compound & space group & case & theory & remark & result & observed \\
\hline
Cd2Li2Rb2S3Se & C2 & - & r2SCAN meta-GGA & - & average nearest-neighbor distance around S (CN = 4) 2.546 Å; average nearest-neighbor distance around Se (CN = 4) 2.654 Å & - \\
intermetallic CoNiCu & Imm2 & - & r2SCAN meta-GGA & - & softest optical mode frequency at q = 0 (negative if unstable) 140.9 cm^-1 & - \\
CsFeGeKTe4 & I222 & - & HSE06 hybrid DFT & - & calculated VBM–CBM gap 1.18 eV & - \\
intermetallic TiCu3 & Pmmn & uniaxially strained by -0.5% along [100] & EAM (force field) & without LO-TO splitting & highest Γ-point phonon frequency 288 cm^-1 & - \\
GeO2 & Pbca & - & DFT (PBEsol) & without LO-TO splitting & highest Γ-point phonon frequency 814 cm^-1 & GeO2 (rutile, P42/mnm): highest zone-centre phonon 870 cm⁻¹ (single crystal, B2g, Raman) \\
Mn2AlB2 MAB phase & Cmmm & +2% biaxial strain in the (001) plane & HSEsol & - & calculated VBM–CBM gap 0.00 eV & unstrained Mn2AlB2 (Cmmm): band gap 0 eV (metallic, no gap) \\
MnCo2In3 & Cmmm & - & HSE06 hybrid DFT & doubtful: the cell isn't fully relaxed & softest optical mode frequency at q = 0 (negative if unstable) 60.53 cm^-1 & - \\
CsH2KO2 & P1 & - & RPA@r2SCAN & doubtful: the cell and its end members may not have kept one structure & ΔH_mix relative to KHO (Cmc21) and CsHO (Cmc21) 31.84 meV/atom & - \\